Relaxed structures from a DFT study of interstitial Si in MgAl2O4 (Fd-3m)

They can include metastable forms and reference structures, such as a clean host or a free molecule. Learned potentials proposed many of the starting structures, and made any amorphous part.

A periodic cell (Al24Mg12O48Si, charge +2), relaxed in r2SCAN with forces of up to 0.19 eV/Å left:
85
Lattice="-8.0847 -4.0424 4.0424 -4.0424 4.0424 8.0847 -4.0424 8.0847 -4.0424" pbc="T T T"
Al -4.027 6.031 -2.029
Al -6.013 8.049 -2.048
O -5.937 6.139 -1.926
O -5.929 7.952 -0.151
O -9.983 3.898 -0.119
O -4.137 6.145 -0.128
O -3.849 1.888 -0.006
Al -1.934 1.999 -0.037
Al -8.071 4.002 -0.003
Al -6.044 6.048 -0.024
O -6.155 4.13 0.133
O -7.955 5.901 0.106
Mg -7.063 0.948 0.906
Mg -11.093 5.032 0.994
Mg -6.986 9.03 1.023
O -2.061 1.895 1.84
Al -3.883 2.044 1.841
O -3.884 0.094 1.864
O -10.214 1.879 1.891
O -7.937 4.101 1.938
O -6.179 6 1.865
Al -10.072 0.02 2.025
O -5.785 1.987 1.977
Al -6.062 4.137 2.022
Al -8.092 6.067 1.987
O -12.205 3.903 2.111
O -9.988 6.164 2.099
O -8.229 8.019 2.095
Al -10.106 8.057 2.078
O -8.142 -0.051 2.163
O -4.18 3.927 2.152
Mg -4.936 -1.156 2.931
Mg -9.163 3.014 2.992
Mg -5.049 7.053 3.025
Si -5.633 1.594 3.613
O -4 2.008 3.778
O -8.136 -1.912 3.915
O -9.996 -0.133 3.945
O -8.234 6.214 3.851
O -10.006 7.944 3.943
Al -8.127 -0.013 4.044
Al -12.115 4.013 4.026
Al -4.034 4.112 4.041
O -6.006 4.328 3.99
Al -10.115 6.047 4.018
Al -8.088 8.095 4.02
O -6.068 0.034 4.056
O -10.209 4.134 4.146
O -6.161 8.163 4.143
O -12.002 5.92 4.157
O -7.95 9.959 4.158
O -8.264 1.891 4.34
Al -6.837 2.958 4.813
Mg -11.117 1.003 5.04
Mg -11.094 9.06 5.056
Mg -7.182 5.471 5.17
O -7.96 -0.027 5.944
O -12.003 4.125 5.949
O -3.946 4.099 5.917
O -10.162 5.913 5.935
O -7.951 8.129 5.937
O -8.023 3.865 6.02
Al -10.115 4.012 6.026
Al -12.103 6.035 6.054
Al -14.134 8.04 6.054
O -6.352 1.883 6.235
O -10.054 2.098 6.246
O -14.019 6.15 6.163
O -5.85 6.223 6.198
O -12.218 7.946 6.167
Al -8.271 1.739 6.256
Mg -9.107 -1.096 7.109
Mg -4.997 2.995 7.128
Mg -9.114 7.078 7.078
O -9.899 3.946 7.903
O -8.254 2.093 8.044
O -12.218 6.149 7.958
Al -10.135 2.032 8.131
Al -8.015 4.006 8.054
Al -14.13 6.033 8.07
O -10.225 0.088 8.175
O -11.982 1.963 8.223
O -6.131 4.132 8.171
O -10.221 1.871 9.999
Al -12.089 2.027 10.119

A periodic cell (Al52Mg26O104Si, charge +2), relaxed in r2SCAN:
183
Lattice="12.1271 4.0424 0 4.0424 0 12.1271 0 -12.1271 4.0424" pbc="T T T"
Mg 9.121 0.998 0.981
O 1.92 -2.123 1.913
O 9.968 -2.106 1.931
O 4.161 0.127 1.914
O 12.247 0.119 1.905
Al 2.039 -4.03 2.034
Al 8.065 -2.013 2.039
Al 6.067 0.011 2.012
Al 12.14 2.025 2.008
O 3.95 -4.149 2.133
O 6.169 -1.899 2.141
O 7.983 -0.091 2.127
O 10.228 2.126 2.102
Mg 7.07 -5.034 3.017
Mg 3.039 -0.997 3.026
Mg 11.123 -0.998 3.028
O 6.209 -8.201 3.909
O 3.938 -5.945 3.931
O 12.046 -5.948 3.895
O 2.144 -4.151 3.94
O 10.219 -4.149 3.915
O 7.966 -1.904 3.94
O 6.18 -0.082 3.919
O 12.025 2.132 3.91
Al 8.112 -8.092 4.002
Al 2.018 -6.06 4.028
Al 10.165 -6.066 3.975
Al 4.051 -4.044 4.042
Al 12.133 -4.031 4.021
Al 6.055 -1.987 4.032
Al 8.096 0.001 4.043
Al 10.13 2.013 4.028
O 1.92 -7.966 4.138
O 10.016 -7.966 4.127
O 8.255 -6.153 4.072
O 4.144 -2.139 4.149
O 12.238 -2.125 4.133
O 1.906 0.122 4.128
O 4.166 -10.185 4.157
O 5.966 -3.924 4.177
O 10.007 0.112 4.151
O 8.227 1.909 4.155
Mg 1.019 -11.095 5.049
Mg 5.029 -7.128 4.968
Mg 9.105 -3.019 5.039
Mg 5.058 1.038 5.037
Mg 13.13 1.016 5.031
O 5.952 -10.21 5.926
O 8.236 -7.965 5.909
O 1.893 -6.182 5.931
O 10.068 -6.152 5.885
Al 8.245 -6.019 5.896
O 12.229 -3.925 5.93
O 5.94 -2.066 5.923
O 8.204 0.121 5.949
O 10.004 1.931 5.943
Al 2.001 -8.079 6.047
Al 10.142 -8.092 6.03
O 6.324 -6.089 6.033
O 4.181 -3.954 5.987
Al 4.02 -1.978 6.032
Al 12.115 -2.015 6.042
Al 4.047 -10.093 6.059
O 12.032 -8.199 6.143
Al 6.057 -3.923 6.064
O 2.115 -1.897 6.142
O 3.913 -0.069 6.14
Al 10.111 0.012 6.057
Al 8.098 2.026 6.056
O 2.141 -9.974 6.157
O 3.934 -8.14 6.203
O 7.938 -4.136 6.205
O 10.213 -1.905 6.167
O 12.024 -0.104 6.163
Mg 7.19 -9.221 6.964
Mg 2.945 -5.048 7.036
Mg 11.127 -5.034 7.067
Mg 7.081 -0.988 7.069
Si 6.48 -6.487 7.666
O 8.113 -6.078 7.826
O 10.231 -8.205 7.935
O 3.87 -1.841 7.906
O 3.93 -9.972 7.962
O 2.084 -8.208 7.971
O 6.108 -3.741 8.038
O 12.019 -1.902 7.962
O 10.228 -0.096 7.966
Al 4.023 0.045 8.05
Al 2.001 -10.109 8.064
Al 3.953 -8.093 8.086
Al 12.132 -8.086 8.062
O 6.048 -8.05 8.105
Al 8.085 -3.934 8.088
Al 10.121 -1.999 8.079
Al 12.121 0.013 8.068
Al 14.12 2.055 8.051
O 12.22 -6.176 8.175
O 9.973 -3.928 8.178
O 8.228 -2.073 8.202
O 5.956 0.107 8.196
O 14.031 0.124 8.186
O 12.241 1.921 8.189
O 3.845 -6.182 8.39
Al 5.281 -5.115 8.867
Mg 9.179 -7.126 9.118
Mg 13.111 -3.024 9.087
Mg 9.112 1.026 9.081
Mg 4.942 -2.6 9.206
O 4.15 -8.093 9.996
O 12.219 -7.968 9.972
O 14.015 -6.168 9.972
O 8.16 -3.956 9.964
O 10 -2.142 9.996
O 4.172 0.081 9.976
O 12.24 0.116 9.988
O 14.083 1.905 9.969
Al 14.127 -8.07 10.079
Al 12.119 -6.057 10.091
O 4.09 -4.2 10.066
Al 10.102 -4.045 10.1
Al 8.115 -1.979 10.121
Al 6.099 0.045 10.128
Al 14.123 0.004 10.07
Al 12.136 2.022 10.093
O 6.188 -9.982 10.209
Al 6.063 -8.097 10.187
O 7.95 -8.15 10.212
O 10.211 -5.944 10.214
O 12.004 -4.144 10.208
O 8.007 -0.071 10.229
O 10.233 2.132 10.203
Al 3.829 -6.32 10.317
O 5.761 -6.185 10.302
O 14.175 -1.912 10.295
O 6.243 -1.844 10.276
Mg 11.128 -9.091 11.11
Mg 11.106 -1 11.107
Mg 15.155 3.048 11.121
Mg 2.976 -9.163 11.153
Mg 7.113 -5.05 11.201
O 7.99 -9.987 12.002
O 14.235 -8.158 11.988
O 12.018 -5.939 12.006
O 10.201 -4.15 12.01
O 8.005 -1.896 12.029
O 6.198 -0.077 12.037
O 14.32 -0.063 11.953
O 12.041 2.127 12.003
Al 6.084 -10.118 12.128
O 6.179 -8.216 12.054
Al 8.1 -8.086 12.146
Al 10.119 -6.061 12.131
O 3.85 -5.957 12.098
Al 4.082 -4.04 12.144
Al 12.114 -4.031 12.121
Al 8.101 0.025 12.136
Al 10.119 2.019 12.103
O 4.169 -10.211 12.233
O 10.006 -7.972 12.227
O 5.968 -3.919 12.248
O 14.028 -3.909 12.23
O 4.182 -2.139 12.191
Al 6.1 -1.99 12.156
Al 14.075 -1.979 12.192
O 10.005 0.121 12.233
O 8.215 -6.187 12.255
O 12.206 -2.104 12.259
Mg 13.128 -7.058 13.128
Mg 9.11 -3.022 13.146
Mg 5.069 -7.065 13.155
O 5.964 -10.211 14.032
O 8.212 -7.976 14.049
O 10.012 -6.177 14.041
O 12.234 -3.921 14.03
Al 4.063 -10.095 14.129
Al 10.125 -8.089 14.133
Al 14.148 -4.03 14.138
O 3.933 -8.181 14.244
O 12.04 -8.203 14.239
Al 8.102 -6.063 14.154
O 14.287 -5.948 14.216
O 6.189 -5.939 14.251
Mg 7.078 -9.094 15.152

A periodic cell (Al24Mg12O48Si, charge +4), relaxed in r2SCAN with forces of up to 0.18 eV/Å left:
85
Lattice="-8.0847 -4.0424 4.0424 -4.0424 4.0424 8.0847 -4.0424 8.0847 -4.0424" pbc="T T T"
Al -4.053 5.937 -2.024
O -5.87 6.248 -1.901
O -9.979 3.894 -0.221
O -4.133 6.191 -0.158
Al -8.096 4.041 -0.1
O -5.961 7.965 -0.12
Al -2.121 2.012 -0.013
Al -6.072 6.064 0.005
O -6.234 4.144 0.08
O -7.994 5.942 0.057
O -3.976 1.931 0.188
Mg -7.144 0.971 1.019
Mg -7.117 9.101 0.954
Mg -10.338 4.258 1.567
O -1.928 1.907 1.927
O -10.265 2.073 1.882
O -8.187 4.169 1.87
O -6.213 5.918 1.891
Al -2.108 0 2.037
O -3.976 0.137 1.96
Al -6.131 4.017 2.016
Al -8.062 6.075 1.969
Al -4.184 2.037 2.063
O -4.24 3.912 2.13
O -12.23 4.255 2.081
O -10.252 6.134 2.086
O -8.254 7.938 2.1
O -8.241 -0.155 2.18
O -6.089 2.123 2.152
Mg -5.111 7.084 2.99
Mg -5.151 -1.028 3.052
Mg -9.008 2.91 3.177
O -12.075 5.974 3.819
O -10.045 -0.114 3.918
O -4.242 2.126 3.936
O -6.074 3.903 3.926
O -8.256 6.168 3.87
O -10.103 7.952 3.912
Al -8.14 -0.028 4.044
Al -4.138 4.04 4.033
Al -10.105 6.054 4.04
Al -8.112 8.069 4.015
Al -6.117 1.997 4.077
Al -12.176 4.011 4.052
O -10.256 4.157 4.052
O -8.257 -1.943 4.216
O -6.245 0.097 4.188
O -6.195 8.194 4.171
O -8.019 9.968 4.156
O -8.029 1.808 4.294
Mg -7.108 5.08 5.048
Mg -11.15 0.971 5.089
Mg -10.986 9.216 5.129
O -12.061 4.184 5.893
O -10.301 5.951 5.889
O -7.997 8.142 5.945
Si -8.254 -2.037 5.98
O -8.055 -0.259 6.008
Al -6.071 0.003 6.041
O -6.278 1.863 6.023
O -4.041 4.155 5.961
O -12.263 7.938 5.96
Al -8.133 2.145 6.1
Al -10.155 4.045 6.06
Al -12.18 6.034 6.123
O -14.062 6.142 6.125
Al -6.092 8.033 6.068
O -10.037 2.155 6.168
O -8.246 3.981 6.205
O -5.972 6.139 6.221
Mg -5.112 3.041 7.109
Mg -9.147 7.029 7.083
Mg -8.581 -0.227 7.892
O -12.253 6.169 7.948
O -8.27 1.968 7.968
O -10.034 3.926 7.982
Al -14.183 6.026 8.01
Al -10.245 2.044 8.09
Al -8.157 4.073 8.129
O -10.368 0.143 8.216
O -12.126 1.931 8.18
O -6.276 4.127 8.226
O -10.314 1.919 10.002
Al -10.253 0.005 10.106
Al -12.186 1.988 10.066

A periodic cell (Al52Mg26O104Si, charge +4), relaxed in r2SCAN:
183
Lattice="12.1271 4.0424 0 4.0424 0 12.1271 0 -12.1271 4.0424" pbc="T T T"
Mg 9.111 1.029 0.997
O 1.923 -2.108 1.922
O 9.989 -2.122 1.923
O 4.144 0.117 1.886
O 12.253 0.103 1.926
Al 8.072 -2.021 2.002
Al 6.065 0 1.989
Al 12.139 2.037 2.044
Al 2.055 -3.996 2.06
O 6.172 -1.922 2.097
O 7.993 -0.107 2.092
O 10.229 2.128 2.147
O 2.198 -5.887 2.207
O 3.969 -4.138 2.151
Mg 7.058 -5.068 3.04
Mg 11.111 -1.007 3.049
Mg 3.064 -0.988 3.058
O 6.208 -0.138 3.841
O 6.176 -8.203 3.913
O 10.252 -4.141 3.92
O 7.991 -1.92 3.917
Al 8.087 -8.086 4.038
O 3.971 -5.956 3.961
O 12.044 -5.924 3.964
O 2.169 -4.133 3.977
Al 4.071 -4.056 4.043
Al 6.086 -2.046 3.974
Al 8.113 -0.013 3.967
Al 10.122 2.019 4.04
O 12.02 2.133 3.958
O 4.145 -10.22 4.108
O 1.91 -7.982 4.144
Al 10.087 -6.06 4.073
Al 2.055 -6.043 4.085
Al 12.132 -4.022 4.094
O 12.256 -2.139 4.148
O 10.006 -7.959 4.164
O 8.193 -6.168 4.169
O 5.983 -3.918 4.197
O 4.172 -2.138 4.171
O 1.897 0.114 4.16
O 9.982 0.098 4.193
O 8.205 1.913 4.167
Mg 1.026 -11.129 5.085
Mg 5.071 -7.112 5.058
Mg 9.099 -3.043 5.053
Mg 13.155 1.021 5.064
Mg 5.859 0.208 5.63
O 5.939 -10.217 5.931
O 5.934 -1.933 5.949
O 8.005 0.139 5.946
Al 4.065 -10.14 5.977
O 8.191 -7.988 5.966
O 1.933 -6.196 5.965
O 9.992 -6.169 5.973
O 4.2 -3.96 5.989
O 12.25 -3.94 5.97
Al 4.044 -2.142 6.044
O 10.01 1.882 5.983
Al 8.179 2.026 6.044
Al 14.111 4.027 6.045
Al 2.027 -8.096 6.066
Al 10.1 -8.088 6.077
Al 8.084 -6.086 6.08
Al 6.091 -4.095 6.076
Al 12.143 -2.028 6.083
O 2.2 -1.871 6.141
Al 10.156 -0.023 6.074
O 3.961 0.213 6.118
O 2.186 -10.024 6.198
O 3.959 -8.262 6.198
O 12.014 -8.181 6.199
O 6.166 -5.98 6.196
O 7.97 -4.149 6.2
O 10.213 -1.916 6.187
O 12.045 -0.12 6.179
Mg 7.05 -9.124 7.081
Mg 3.035 -5.078 7.091
Mg 11.127 -5.064 7.097
Mg 7.192 -1.12 7.234
O 3.965 -1.86 7.906
O 2.141 -8.207 7.96
O 10.223 -8.199 8.005
Al 4.027 -8.086 8.05
O 7.952 -5.976 8.002
O 6.164 -4.158 7.986
O 12.043 -1.915 7.989
O 10.207 -0.122 7.966
Al 1.99 -10.112 8.055
Al 12.123 -8.083 8.094
Al 6.059 -6.078 8.088
Al 8.11 -4.085 8.117
Al 10.147 -2.053 8.116
Al 4.002 0 8.091
Al 12.145 -0.001 8.089
O 5.92 0.127 8.088
Al 14.153 2.029 8.082
O 5.921 -7.983 8.208
O 10.015 -3.962 8.218
O 14.079 0.13 8.192
O 12.264 1.914 8.175
O 3.931 -10.014 8.254
O 4.118 -6.22 8.259
O 12.265 -6.153 8.254
O 8.253 -2.203 8.255
Mg 9.079 -7.093 9.104
Mg 13.16 -3.06 9.123
Mg 5.043 -3.013 9.079
Mg 9.102 1.026 9.076
O 4.128 0.166 9.938
Si 3.921 -10.11 10.005
O 4.098 -8.31 10.025
O 12.264 -7.923 10.023
O 5.879 -6.221 10.024
O 14.3 -6.167 9.996
O 8.188 -3.954 10.022
O 10.007 -2.143 10.022
O 12.257 0.127 9.989
O 14.07 1.929 9.984
Al 6.067 -8.088 10.069
Al 12.06 -6.041 10.135
Al 4.019 -5.937 10.102
Al 10.1 -4.049 10.122
Al 8.1 -2.043 10.129
Al 6.064 -0.008 10.097
Al 14.144 0.028 10.111
Al 12.14 2.043 10.094
O 5.881 -10.03 10.17
O 7.912 -8.243 10.206
O 10.187 -5.971 10.223
O 12.014 -4.17 10.223
O 6.158 -1.891 10.189
O 14.273 -1.892 10.218
O 7.952 -0.101 10.168
O 10.226 2.135 10.189
O 3.954 -4.119 10.256
Mg 11.137 -9.081 11.127
Mg 7.05 -5.057 11.118
Mg 11.12 -0.993 11.105
Mg 15.159 3.055 11.123
O 4.103 -10.184 11.89
Mg 3.627 -8.288 11.928
O 7.911 -10.003 11.965
O 6.047 -8.213 11.99
O 14.273 -8.191 11.984
O 3.919 -6.149 11.991
O 12.006 -5.965 12.011
O 10.203 -4.174 12.019
O 7.957 -1.9 12.006
O 6.154 -0.087 11.986
O 14.299 -0.117 12.033
O 12.03 2.134 11.998
Al 6.062 -10.107 12.122
Al 8.081 -8.079 12.134
Al 10.09 -6.07 12.129
Al 12.108 -4.05 12.13
Al 6.061 -2.005 12.131
Al 14.081 -1.994 12.143
Al 8.084 0.001 12.099
Al 10.122 2.019 12.098
O 9.966 -7.99 12.22
O 8.153 -6.195 12.239
Al 4.046 -3.983 12.164
O 12.213 -2.119 12.232
O 9.984 0.118 12.209
O 5.941 -3.938 12.256
O 13.96 -3.905 12.269
O 4.157 -2.101 12.252
Mg 13.156 -7.051 13.118
Mg 9.092 -3.029 13.111
Mg 5.211 -6.948 13.256
O 5.884 -10.209 13.972
O 8.158 -7.989 14.018
O 9.99 -6.19 14.03
O 3.93 -8.226 14.07
Al 10.111 -8.092 14.139
O 12.205 -3.934 14.055
O 12.029 -8.182 14.241
Al 8.116 -6.055 14.171
Al 14.079 -4.029 14.176
Al 4.02 -10.113 14.275
O 14.276 -5.954 14.276
Mg 7.053 -9.112 15.139

A periodic cell (Al24Mg12O48Si, charge +4), relaxed in r2SCAN with forces of up to 0.25 eV/Å left:
85
Lattice="-8.0847 -4.0424 4.0424 -4.0424 4.0424 8.0847 -4.0424 8.0847 -4.0424" pbc="T T T"
Al -3.899 6.062 -2.007
Al -6.026 8.051 -2.016
Al -2.015 3.95 -1.943
O -5.913 6.001 -1.898
Si -5.667 2.082 -0.076
O -9.926 3.888 -0.109
O -4.115 6.161 -0.096
O -5.909 7.986 -0.114
Al -1.976 1.981 0.024
O -6.046 3.798 0.029
Al -8.084 4.016 0.014
Al -5.997 6.155 0.02
O -4.011 1.9 0.099
O -7.858 5.882 0.095
Mg -11.061 4.987 1.028
Mg -7.053 9.08 1.038
Mg -7.375 0.842 1.17
O -5.921 2.072 1.723
O -3.911 0.053 1.923
O -10.094 1.879 1.933
O -2.135 1.859 1.918
O -7.898 4.108 1.888
O -6.09 5.868 1.861
Al -8.021 6.029 2.019
Al -3.972 1.948 2.112
O -12.204 3.89 2.15
Al -6.025 4.004 2.07
O -9.941 6.152 2.12
Al -10.074 8.044 2.069
O -4.152 3.843 2.187
O -8.156 7.943 2.159
O -8.23 -0.273 2.274
Mg -4.995 7.013 3.016
Mg -5.044 -1.062 3.066
Mg -9.024 3.022 3.077
O -4.228 2.032 3.947
O -5.991 3.801 3.931
O -8.135 6.138 3.927
O -8.179 -2.01 4.01
O -9.989 -0.182 4.013
Al -10.02 6.013 3.95
Al -7.939 8.054 4.03
Al -8.085 -0.094 4.135
Al -12.064 4.026 4.06
Al -4.06 3.956 4.083
O -9.942 7.925 4.101
O -6.16 0.08 4.203
O -7.951 1.848 4.197
O -10.133 4.175 4.209
O -11.888 5.942 4.208
O -6.052 8.157 4.173
O -7.888 9.967 4.171
Al -6.073 1.955 4.259
Mg -11.271 9.2 4.901
Mg -11.144 0.932 5.074
Mg -7.072 5.005 5.095
O -7.873 8.195 5.942
O -7.954 0.077 6.044
O -3.919 4.069 5.97
O -11.946 4.154 5.978
O -6.188 1.857 6.099
Al -8.13 1.982 6.086
Al -10.077 3.984 6.068
Al -12.128 6.024 6.069
Al -14.14 8.02 6.09
O -10.068 2.124 6.244
O -8.207 3.883 6.205
O -13.972 6.136 6.197
O -5.952 6.077 6.233
O -12.086 7.942 6.175
Mg -9.712 7.953 6.181
O -10.091 6.02 6.279
Mg -9.057 -1.116 7.094
Mg -5.007 2.997 7.144
O -8.363 2.181 7.983
O -9.98 4.34 8.004
O -12.108 6.146 7.982
Al -10.164 1.808 8.101
Al -8.035 3.982 8.104
Al -14.097 6.018 8.11
O -10.209 -0.024 8.222
O -12.011 1.845 8.232
O -6.188 4.1 8.224
O -10.199 1.843 9.998
Al -12.135 1.914 10.177

A periodic cell (Al24Mg12O48Si, charge +4), relaxed in r2SCAN with forces of up to 0.17 eV/Å left:
85
Lattice="-8.0847 -4.0424 4.0424 -4.0424 4.0424 8.0847 -4.0424 8.0847 -4.0424" pbc="T T T"
Al -4.012 6.149 -2.056
O -5.928 6.209 -1.978
Mg -5.172 3.291 -0.907
O -3.945 1.94 -0.064
O -9.973 4.017 -0.142
Al -6.057 6.158 -0.148
O -4.161 6.213 -0.122
O -5.94 8.009 -0.104
Al -8.099 4.12 0.004
Al -2.02 2.035 0.095
O -7.909 6.055 0.141
O -6.184 4.341 0.195
Mg -7.078 1.007 1.003
Mg -11.11 5.107 0.993
Mg -7.084 9.134 1.005
O -3.949 0.141 1.865
O -2.184 1.947 1.919
O -10.204 1.968 1.888
O -7.955 4.207 1.901
Al -2.017 0.04 1.992
Al -10.081 0.108 1.991
Al -4.078 2.015 2.021
Al -6.078 3.997 1.989
Al -8.086 6.092 1.996
O -8.229 -0.143 2.083
O -5.977 2.148 2.129
O -4.184 3.918 2.113
O -12.239 4.002 2.113
O -8.147 7.965 2.148
O -9.935 6.172 2.162
O -6.144 5.957 2.345
Mg -5.049 -1.01 2.987
Mg -9.058 3.082 3.034
O -8.261 -1.935 3.864
O -10.03 -0.162 3.852
O -4.202 2.137 3.925
O -9.903 7.935 3.928
Al -8.087 -0.008 4.013
Al -6.091 1.962 4.047
O -6.01 4.01 3.958
Al -3.991 3.971 4.019
Al -12.103 4.108 3.989
Al -10.18 6.088 4.006
O -7.853 6.115 4.012
Al -8.051 8.202 4.001
O -6.179 0.068 4.126
O -7.978 1.888 4.119
O -10.187 4.214 4.119
Si -6.16 5.658 4.121
O -12.006 6.045 4.141
O -6.14 8.229 4.122
O -7.95 10.057 4.132
Mg -11.124 0.999 5.018
Mg -11.055 9.092 4.99
O -6.044 6.106 5.808
O -7.966 0.092 5.92
O -6.158 1.89 5.931
O -3.923 4.172 5.903
O -11.91 4.302 5.863
Mg -7.971 5.74 5.941
O -10.019 6.021 5.921
O -7.949 8.157 5.923
Al -6.045 0.001 6.039
Al -8.06 2.017 6.017
Al -10.092 4.002 6.021
Al -12.099 6.164 6.039
O -10.024 2.111 6.163
O -8.217 3.89 6.175
O -14.009 6.223 6.151
O -12.192 8.047 6.169
Mg -12.987 3.352 6.949
Mg -5.077 3.082 7.03
Mg -9.111 -0.968 7.052
O -8.145 2.116 7.946
O -10.035 3.894 7.948
O -12.187 6.235 7.948
Al -9.969 2.018 8.044
O -10.249 0.176 8.146
Al -8.08 3.996 8.081
Al -14.123 6.16 8.059
O -12.44 1.882 8.155
O -6.184 4.207 8.173
O -10.258 1.953 9.899
Al -10.1 0.038 10.083
Al -12.115 2.015 10.095

A periodic cell (Al52Mg26O104Si, charge -2), relaxed in r2SCAN with forces of up to 0.14 eV/Å left:
183
Lattice="12.1271 4.0424 0 4.0424 0 12.1271 0 -12.1271 4.0424" pbc="T T T"
Mg 9.112 0.966 1.023
O 10.007 -2.204 1.983
O 1.917 -2.118 1.962
Al 8.09 -2.063 2.023
Al 6.04 -0.039 2.027
O 4.12 0.081 1.954
O 12.247 0.111 1.968
Al 2.016 -4.03 2.09
O 6.199 -1.949 2.102
O 7.97 -0.147 2.111
Al 12.138 2.012 2.078
O 10.206 2.136 2.14
O 3.921 -4.168 2.156
Mg 7.075 -5.102 3.047
Mg 11.122 -1.027 3.06
Mg 2.989 -1.047 3.206
O 12.019 -6.014 3.931
O 10.21 -4.231 3.932
O 7.968 -1.945 3.91
O 6.179 -0.139 3.904
O 6.144 -8.206 4.001
Al 10.103 -6.116 4.045
O 3.919 -5.949 3.954
O 2.11 -4.141 3.984
Al 12.139 -4.095 4.025
O 4.291 -2.185 4.049
Al 6.102 -2.069 4.017
Al 8.07 -0.015 4.008
Al 10.087 1.987 4.015
O 12.003 2.155 3.959
Al 6.04 -10.116 4.086
Al 8.061 -8.082 4.085
O 1.923 -7.98 4.133
Al 1.997 -6.048 4.062
Al 4.037 -4.048 4.062
O 12.219 -2.203 4.109
O 9.952 0.084 4.109
O 8.142 1.894 4.095
O 4.137 -10.24 4.189
O 9.988 -8 4.186
O 8.19 -6.175 4.198
O 5.977 -3.991 4.18
Mg 9.035 -3.119 4.996
Mg 5.13 1.077 4.983
Mg 1.035 -11.114 5.095
Mg 5.034 -7.054 5.065
Mg 13.14 1.088 5.272
O 2.365 -1.601 5.508
O 9.89 1.882 5.85
O 1.878 -6.179 5.936
O 12.232 -3.975 5.905
O 5.969 -2.144 5.942
O 8.138 0.088 5.901
O 5.934 -10.244 5.974
Al 2.033 -8.049 6.044
O 8.187 -7.963 5.987
O 9.981 -6.179 5.976
O 4.12 -3.908 5.967
Al 12.027 -2.104 6.006
Al 4.067 -1.952 5.96
Al 8.068 1.99 6.033
Al 4.028 -10.114 6.08
O 2.138 -9.925 6.139
Al 10.09 -8.084 6.087
Al 8.06 -6.052 6.073
Al 6.03 -4.045 6.078
O 10.111 -2.023 6.103
O 11.903 -0.275 6.072
Al 10.056 -0.054 6.054
O 4.092 -0.009 6.147
O 3.946 -8.178 6.174
O 11.987 -8.183 6.169
O 6.146 -5.955 6.189
O 7.937 -4.163 6.193
Mg 7.05 -9.096 7.048
Mg 2.976 -5.042 7.107
Mg 11.072 -4.988 7.054
Mg 7.089 -1.027 7.067
O 13.517 1.156 7.296
O 11.839 -2.076 7.909
O 3.961 -1.875 7.924
O 10.018 -0.281 7.905
Si 12.027 2.111 7.935
O 1.893 -11.809 8.035
Al 1.998 -9.989 8.041
O 3.942 -9.951 7.963
O 10.204 -8.176 8.023
O 2.143 -8.123 7.962
Al 12.154 -8.009 8.035
O 7.915 -5.938 7.967
O 6.119 -4.158 7.995
Al 10.003 -2.09 8.041
Al 12.222 -0.213 8.034
Al 4.159 0.076 8.003
Al 4.053 -8.064 8.085
Al 6.028 -6.065 8.094
O 12.216 -6.049 8.147
Al 8.016 -4.056 8.114
O 5.979 -7.978 8.201
O 4.171 -6.187 8.219
O 9.904 -3.986 8.216
O 8.105 -2.193 8.226
O 6.019 0.123 8.208
Al 14.317 2.298 8.366
O 13.881 -0.813 8.543
Mg 9.032 -6.996 9.039
Mg 5.008 -3.04 9.13
Mg 13.219 -2.826 9.063
Mg 9.199 1 9.063
O 12.29 -7.819 9.866
O 14.074 -6.084 9.95
Al 2.087 -12.024 9.976
O 4.214 -8.009 10.012
O 5.987 -6.196 10.016
O 8.161 -3.96 10.033
O 9.951 -2.161 10.01
O 4.173 0.082 9.97
Al 6.101 -8.087 10.11
Al 12.16 -5.972 10.054
Al 10.092 -4.044 10.112
Al 8.065 -2.034 10.128
Al 6.091 -0.008 10.12
O 14.244 1.752 10.096
O 6.212 -9.974 10.219
O 8.04 -8.188 10.218
Al 4.079 -6.124 10.183
O 10.208 -5.985 10.22
O 12.019 -4.098 10.207
O 6.152 -1.922 10.246
Al 14.144 -0.2 10.229
O 7.988 -0.114 10.233
Al 12.145 1.888 10.239
O 3.965 -4.242 10.274
O 12.293 0.028 10.291
O 10.183 2.13 10.309
O 14.363 -2.132 10.471
Mg 10.72 -8.648 10.619
Mg 3.058 -9.084 11.132
Mg 7.044 -5.054 11.164
Mg 11.073 -1.105 11.201
Mg 15.22 3.038 11.196
O 14.427 -8.06 11.927
O 8.007 -9.994 12.023
O 6.216 -8.194 12.032
O 12.012 -5.949 11.997
O 10.205 -4.158 12.025
O 7.965 -1.924 12.04
O 6.165 -0.117 12.036
O 4.032 -5.99 12.13
Al 12.145 -4.066 12.135
O 14.326 -0.194 12.134
O 12.021 2.135 12.095
O 4.229 -10.177 12.242
Al 6.123 -10.094 12.153
Al 8.093 -8.077 12.16
Al 10.094 -6.043 12.157
Al 4.074 -4.082 12.191
Al 6.065 -2.024 12.177
Al 8.073 -0.017 12.159
O 9.951 -7.919 12.263
O 8.173 -6.157 12.269
O 14.053 -4.019 12.32
O 5.967 -3.923 12.296
O 12.265 -2.192 12.285
O 4.17 -2.149 12.296
Al 14.219 -2.111 12.256
O 9.97 0.086 12.268
Mg 13.06 -7.212 13.06
Mg 5.101 -7.136 13.217
Mg 9.07 -3.052 13.165
Al 4.039 -10.152 14.146
O 5.971 -10.23 14.063
O 8.188 -7.976 14.07
O 9.974 -6.171 14.064
O 12.229 -3.984 14.066
Al 10.115 -8.096 14.186
Al 8.073 -6.065 14.178
Al 14.13 -4.139 14.176
O 3.929 -8.264 14.269
O 14.241 -6.052 14.252
O 6.173 -5.951 14.294
O 11.98 -8.126 14.386
Mg 7.096 -9.119 15.184
